* tetragonal La2FeAlO6 [P4/mmm]: LDA N(EF) 0.232 states/eV per atom, DOS spin polarization near EF -57.34 %, maximum site-projected spin moment 1.823 Bohr magnetons
* rhombohedral FeScO3 [R32], 4 GPa: PBEsol volume 10 Å^3/atom
* KNaH2Te2 [Pm]: GLLB-SC (remark: doubtful) electron effective mass 0.81 m_0
* Pr2SnPb2 [P4/mbm]: PBEsol crystallographic density Dx 9.093 g cm⁻³, average nearest-neighbor distance 3.109 angstrom, a-axis lattice constant 8.048 angstrom, lattice constant c 4.595 angstrom, average first-shell bond length around the Pb site 3.007 angstrom
* orthorhombic Hf3SiO8 [Immm], -2.25% equibiaxial strain in (100): r²SCAN electron effective mass 1.03 m_0
* monoclinic Sn3Pb5Se7Te [Pm]: PBE0@PBE theoretical lowest direct band-gap energy E_dir 0.693 eV
* rhombohedral InGaP2 [R3m], constrained to the InGaAs2 lattice: PET-MAD-S 1.6 (machine-learned potential) (remark: without LO-TO splitting) highest optical phonon frequency at Γ 305 cm-1 [lab value: unstrained InGaP2 (alloy, F-43m): highest zone-centre phonon = 372 cm⁻¹ (infrared transmission)]
* tetragonal manganese(IV) oxide (MnO2) [P4_2nm], 4 GPa: LDA total magnetic moment per atom 0.0 μB/atom
* tetragonal CaHg2Sb2 [I4/mmm]: PBE density of states N(E) averaged over approximately EF ± 0.2 eV 0.481 states/eV per atom
* TiZr2Al [Fm-3m]: PBE (remark: not the ground state) total magnetic moment per atom 0.5 μB/atom
* bcc elemental iron: PBEsol volume 11 Å^3/atom [lab value: volume = 11.84 Å³/atom (diffraction)]
* WMo3O12, atomically thin sheet, uniaxial ΔL/L0 = +0.5% along the in-plane direction orthogonal to a shortest lattice vector: r²SCAN (remark: doubtful) ionization potential 8.3 eV
* monoclinic Cd3HgS2Se2 [Cm]: PBE electron effective mass 0.04 m_0
* tetragonal Al2Ir [P4/mmm]: SCAN (remark: doubtful) Fermi velocity averaged over the Fermi surface 8.975 10⁵ m/s
* CsAuBr2Cl [Cm], +2% biaxial strain in the (100) plane: PBEsol (remark: doubtful) electron effective mass 0.18 m_0
* monoclinic Ga5As4Sb [Cm], +1.5% axial strain in the [010] direction: PBEsol a-axis lattice constant 13.46 angstrom, lattice parameter b 4.134 angstrom, lattice constant c 9.930 angstrom, crystallographic density Dx 5.341 g cm⁻³, average nearest-neighbor distance 2.468 angstrom, distance from antimony to the closest atom in its first coordination shell 2.598 angstrom
* RhSb3 [Im-3]: PBE ΔHf -0.4 eV per atom [lab value: formation enthalpy = -135.2 kJ/mol, or -0.3503 eV/atom (powder, high-temperature direct synthesis calorimetry)]
* hexagonal-diamond Ge [P63/mmc]: GFN1-xTB (tight binding) (remark: without LO-TO splitting) highest optical phonon frequency at Γ 230 cm-1 [lab value: highest zone-centre phonon = 299 cm⁻¹ (4-layer polytype, powder, Raman)]
* tetragonal chromium mononitride (CrN) [I4/mmm], +1.2% equibiaxial strain in (001): PW91 theoretical Eg 0.0 eV
* rhombohedral YAl3O6 [R3]: PBEsol a-axis lattice constant 5.025 angstrom, lattice constant c 13.18 angstrom, crystallographic density Dx 4.595 g cm⁻³, average nearest-neighbor distance 1.906 angstrom
* tetragonal Sc2Se2Te [I-4m2]: PBEsol (remark: doubtful: the cell is unstable against strain in DFT) C11 76.09 GPa, C12 40.06 GPa, C13 43.42 GPa, C33 117.3 GPa, C44 -10.32 GPa
* trigonal Hg2BiI [P3m1]: WC density of states N(E) averaged over approximately EF ± 0.2 eV 0.419 states/eV per atom, Fermi velocity averaged over the Fermi surface 6.294 10⁵ m/s
* hexagonal Ru2CoNi [P-6m2]: PET-OMat-S (machine-learned potential) ΔHf 0.1 eV per atom
* hexagonal lithium bromide (LiBr) [P6_3/mmc], -3% equibiaxial strain in (10-10): PBE+D2 energy relative to the unstrained structure 10.60 meV/atom, average in-plane stress (tensile positive) -3.013 GPa